Simulation summary

LDA run on PdCo2Pt (space group C2/m) finished: DOS within ~0.4 eV of E_F = 1.209 states/eV per atom, spin polarization near the Fermi level = -59.29 %, maximum local spin moment = 1.834 μ_B
LDA (VWN) run on Ti2Te2P, sheet, two layers, parallel, Te over Te finished: DOS within ~0.2 eV of E_F = 0.477 states/eV per atom
PBE run on ordered ZnTe0.5S0.5 (space group P-4m2, No. 115) finished: volumetric mass density = 4.897 g/cm3, mean nearest-neighbor separation = 2.473 Å, length of lattice vector a = 4.121 Å, c-axis length = 5.799 Å, Te–neighbour distance averaged over the 4 closest atoms = 2.625 Å
RPBE run on ordered PtS0.5Te0.5, isolated sheet, parallel bilayer, S-on-Te stacking finished: DOS within ~0.2 eV of E_F = 0.535 states/eV per atom
r2SCAN run on Ta2TiWC2N2 (space group P3m1, No. 156), 1/1 superlattice finished: DOS within ~0.4 eV of E_F = 0.368 states/eV per atom
GW (G0W0@PBE) run on CuPt-ordered GaP0.5As0.5 finished: computed E_gap = 1.86 eV; vs measured: GaP0.5As0.5 (alloy, F-43m): band gap = 2.0 eV (300 K)
LDA run on Na2BiSbS3Te (space group Cm), 3 + 3 superlattice finished: formation energy from the elements = -0.68 eV atom⁻¹
PBEsol run on ordered Mg0.5Zn0.5Se (space group Pmc21, No. 26), 1/1 superlattice finished: average electron effective mass = 0.14 m₀
PBEsol run on ordered Sn0.25Si0.75 (space group Pmn21, No. 31) finished: atomic volume = 23.5 Å³/atom
MACE-MPA-0 (machine-learned potential) run on Fe2SbSe (space group P-6m2) finished: bulk modulus = 76 GPa
LDA run on MoWGe2Si2 (space group C2/m, No. 12), 2/2 superlattice finished: formation energy from the elements = -0.30 eV atom⁻¹
r2SCAN run on NaLiTaNbO6 (space group R3), 2 + 2 superlattice (remark: doubtful: it includes the strain energy of another functional's geometry) finished: formation energy from the elements = -2.80 eV atom⁻¹
LDA run on AgYTe2 (space group I-42d) (remark: doubtful) finished: harmonic average of the effective mass of holes over crystal directions = 1.214 m₀
HSE06 run on Cd4S2TeSe (space group P-4m2, No. 115), 1/1 superlattice finished: computed E_gap = 1.46 eV
PBE+D3(BJ) run on SnS2, isolated sheet, bilayer, one layer rotated by 180°, S over deeper-lying S finished: computed E_gap = 1.45 eV
r2SCAN+D3(BJ) run on BiSbSTe2, isolated sheet, 2L, θ = 180°, Te atop Te finished: length of lattice vector a = 4.191 Å, mean nearest-neighbor separation = 2.925 Å, z_max − z_min of the atomic positions = 17.35 Å, interlayer separation d (center to center) = 10.14 Å